First-principles data

## K3Nb2O9Ta (space group Amm2, no. 38)
r2SCAN results
remark: doubtful
harmonic mean of the directional hole effective masses: 1.507 m_e

## AgSSbSe (space group R3m, no. 160)
LDA results
harmonic mean of the directional hole effective masses: 0.167 m_e

## TiO2(B) (space group C2/m), +3.6% uniaxial strain along [001]
r2SCAN results
harmonic mean of the directional hole effective masses: 3.382 m_e
experimental value: unstrained TiO2 (anatase, I41/amd): hole mass = 0.8 m_e (298 K)

## YSc3InN5 (space group Cm), +1.2% uniaxial strain along [010]
PBE results
harmonic mean of the directional hole effective masses: 0.583 m_e

## BaO6SrZr2 (space group Amm2, no. 38)
PBE results
remark: doubtful
harmonic mean of the directional hole effective masses: 1.342 m_e

## monoclinic HfO2, +4.5% biaxial strain in (001), no Poisson relaxation
PBEsol results
remark: doubtful
harmonic mean of the directional hole effective masses: 2.401 m_e

## CrCuS2 (space group R-3m, no. 166)
TPSS results
harmonic mean of the directional hole effective masses: 0.514 m_e
maximum local spin moment: 2.861 Bohr magnetons
experimental value: CrCuS2 (R3m): ordered moment = 2.37 μB (for Cr, by neutron diffraction)

## AlGaS3 (space group Cc, no. 9), +1.5% biaxial strain in (001), no Poisson relaxation
PBEsol results
harmonic mean of the directional hole effective masses: 1.339 m_e
energy difference ΔE with respect to the unstrained lattice: 1.744 meV/atom
mean in-plane stress (negative in compression): 0.978 GPa

## O5SbTa (space group Pm, no. 6)
PBE+U results
harmonic mean of the directional hole effective masses: 2.044 m_e

## Al2BGa3N6 (space group Cm, no. 8)
LDA results
harmonic mean of the directional hole effective masses: 0.776 m_e

## NbO8P2Ta (space group Pm, no. 6)
optB88-vdW results
remark: doubtful
harmonic mean of the directional hole effective masses: 4.015 m_e

## Al2BiLuO6 (space group R3, no. 146), (0001)-plane biaxial strain: +1.2%
PBEsol results
harmonic mean of the directional hole effective masses: 1.552 m_e

## AuI (space group P42/ncm, no. 138)
LDA results
harmonic mean of the directional hole effective masses: 0.467 m_e

## fluorite CaF2, +2.25% shear, axes [001] and [110]
r2SCAN results
remark: doubtful
harmonic mean of the directional hole effective masses: 1.986 m_e

## GeHf2O6 (space group C222)
PBE results
remark: doubtful
harmonic mean of the directional hole effective masses: 2.877 m_e

## GeF2 (space group P212121), -1.5% biaxial strain in the (100) plane
rev-vdW-DF2 results
harmonic mean of the directional hole effective masses: 2.335 m_e
energy difference ΔE with respect to the unstrained lattice: 0.711 meV/atom
mean in-plane stress (negative in compression): -0.367 GPa